DFT results

- KCl3 (R-3m): rSCAN calculated lowest direct band-gap energy E_dir 3.177 eV
- BaCaBiAsO6 (R3): DFT-HSE06 calculated lowest direct band-gap energy E_dir 3.774 eV, directional harmonic mean hole mass ⟨1/mh*⟩⁻¹ 0.988 m_0
- LaS2 (C2/m): DFT-r2SCAN calculated lowest direct band-gap energy E_dir 2.716 eV
- HgZn2S3 (C2): DFT-HSE06 calculated lowest direct band-gap energy E_dir 2.578 eV
- Cs4SiGeS6 (Cm), under an applied pressure of 8 GPa: DFT-HSE06 calculated lowest direct band-gap energy E_dir 3.835 eV
- BaCO3 (R32): DD-PBE0 calculated lowest direct band-gap energy E_dir 7.930 eV
- MgTe (Fm-3m), under an applied pressure of 2 GPa: MN12-SX calculated lowest direct band-gap energy E_dir 3.550 eV [measured: MgTe (F-43m) at ambient pressure: band gap = 3.6 eV]
- rhombohedral BN, under an applied pressure of 3 GPa: sX-LDA calculated lowest direct band-gap energy E_dir 5.928 eV [measured: BN (hexagonal (layered), P63/mmc): smallest direct gap = 6.42 eV (film, 300 K, photocurrent excitation spectroscopy)]
- Sr6SnGeNF (F-43m): evGW0@r²SCAN calculated lowest direct band-gap energy E_dir 0.425 eV
- MgB2GeN4 (I-42m), -2.4% uniaxial strain along [100]: evGW0@r²SCAN calculated lowest direct band-gap energy E_dir 4.689 eV
- CaIn2PbBr6 (R3), uniaxially strained by -3% along [0001]: sX-LDA calculated lowest direct band-gap energy E_dir 3.309 eV
- MgGa2SiSb4 (I-42m): MGGAC calculated lowest direct band-gap energy E_dir 1.313 eV
- NaCl-type BaO, +2.4% biaxial (001) strain at constant perpendicular cell length: DFT-r2SCAN calculated lowest direct band-gap energy E_dir 2.379 eV [measured: unstrained BaO (NaCl type, Fm-3m): smallest direct gap = 3.98 eV (single crystal, 2 K, direct gap at X point)]
- wurtzite CdS (P63mc): DFT-HSE06 calculated lowest direct band-gap energy E_dir 2.184 eV [measured: band gap = 2.4 eV (295 K)]
- Cs2LiAlCl6 (Fm-3m), at 1 GPa: DFT-HSE06 calculated lowest direct band-gap energy E_dir 5.373 eV
- Ga3Al4P6As (R3m), constrained to the Ga3Al4P6Sb lattice: HSEsol+SOC calculated lowest direct band-gap energy E_dir 2.071 eV
- HgCd5Se2Te4 (P3m1): DFT-HSE06 calculated lowest direct band-gap energy E_dir 0.795 eV
- Ba2ZrTiSe6 (Fm-3m): DFT-HSE06 calculated lowest direct band-gap energy E_dir 0.282 eV
- Sn2CN4 (Aea2): vdW-DF2 calculated lowest direct band-gap energy E_dir 1.237 eV
- SrAl4O7 (C2/c), +2% biaxial strain in the (001) plane: CAM-B3LYP calculated lowest direct band-gap energy E_dir 8.594 eV [measured: SrAl4O7 (C2/c): optical gap = 5.11 eV (powder, doped with 15% Dy3+, combustion synthesis, UV absorption)]
- Mg2ZnN2 (C2/m): r²SCAN+rVV10 calculated lowest direct band-gap energy E_dir 1.029 eV
- Ga2Al3P5 (R3m), under an applied pressure of 4 GPa: DSH calculated lowest direct band-gap energy E_dir 3.292 eV
- Cd3Zn3SeTe5 (P3m1), +3% strain along the [0001] axis, no transverse cell relaxation: DFT (LDA) (remark: doubtful: the gap is so narrow that the bands may be crossed or inverted) calculated lowest direct band-gap energy E_dir 0.071 eV
- Al4N3P (Cm): DFT-r2SCAN calculated lowest direct band-gap energy E_dir 0.867 eV
- NaBiTi2O6 (R3): WC calculated lowest direct band-gap energy E_dir 2.847 eV [measured: Na0.5Bi0.5TiO3 (alloy, R3c): optical gap = 3.03 eV (ceramic, direct-gap Tauc plot, UV-visible Tauc plot)]
- double perovskite Ba2LuTaO6: r²SCAN+rVV10 calculated lowest direct band-gap energy E_dir 3.925 eV
- InAlSe3 (C2/m), under an applied pressure of 6 GPa: HSE06+D3(BJ) calculated lowest direct band-gap energy E_dir 1.355 eV
- Rb2LiScF6 (Fm-3m): DFT-HSE06 calculated lowest direct band-gap energy E_dir 9.353 eV
- SrLaAuSTe2 (Cmcm): r²SCAN+rVV10 calculated lowest direct band-gap energy E_dir 1.093 eV
- GaAlN2 (R3m): HSE12s calculated lowest direct band-gap energy E_dir 4.199 eV
- GeSi2 (I41/amd), +2.4% biaxial (001) strain at constant perpendicular cell length: GLLB-SC calculated lowest direct band-gap energy E_dir 0.601 eV
- Be3Zn2SeTe4 (R3m), uniaxially strained by -2.25% along [11-20]: r²SCANh calculated lowest direct band-gap energy E_dir 2.150 eV